Crystal & Symmetry & System & Method & Remark & Average volume per atom [Å^3/atom] & lab value \\
\hline
Hf8In & I4/mmm & - & DFT (r2SCAN) & - & 22.1 & - \\
Nb$_3$W$_2$Mo$_4$ & P$\bar{3}$m1 & - & DFT-PBEsol & - & 16.0 & - \\
Li$_3$Sc$_3$Pd$_2$PtSi$_3$ & Imm2 & - & DFT-PBEsol & - & 14.5 & - \\
NbSiC$_2$ & Pmc2$_1$ & - & PET-MAD-S 1.6 (machine-learned potential) & - & 11.8 & - \\
Ag$_2$SiO$_3$ & P2$_1$2$_1$2$_1$ & (001) biaxial strain, ε = +0.75% & DFT (r2SCAN) & - & 13.5 & unstrained Ag2SiO3 (P212121): volume = 13.35 Å³/atom (diffraction) \\
ZnAl$_2$SnO$_6$ & R3 & R3-type order, 23% pairs of dissimilar atoms & SevenNet-l3i5 (machine-learned potential) & - & 10.2 & - \\
Bi$_2$Se$_2$Te & R3m & (0001) biaxial strain, ε = +2% & r²SCAN+D3(BJ) & - & 31.4 & unstrained Bi2Se2Te (R-3m): volume = 29.43 Å³/atom (diffraction) \\
Mg$_4$Au$_3$Sn & R$\bar{3}$m & - & DFT-PBEsol & - & 18.5 & - \\
C$_{12}$H$_4$I$_4$Se$_2$S$_4$ & P$\bar{1}$ & - & rVV10 & doubtful: the cell isn't fully relaxed & 17.8 & - \\
cubic ZrO$_2$ & - & - & HSEsol & - & 10.7 & volume = 10.99 Å³/atom (diffraction) \\
SrCa$_2$As$_2$ & P$\bar{3}$m1 & - & DFT (LDA) & - & 28.6 & - \\
Ta$_7$Fe & Im$\bar{3}$m & - & PET-OMat-S (machine-learned potential) & - & 17.3 & - \\
LaNaK₂F₆ & P4/mbm & - & DFT-PBEsol & - & 18.3 & - \\
Pd$_2$In$_3$ & P$\bar{3}$m1 & (0001) biaxial strain, ε = -2.4% & DFT-PBEsol & - & 19.0 & - \\
AgCuAl$_2$S$_4$ & I$\bar{4}$2m & - & hybrid DFT (HSE06) & - & 19.9 & - \\
CsSnBiBr$_6$ & P$\bar{3}$1c & - & DFT-PBEsol & - & 42.8 & - \\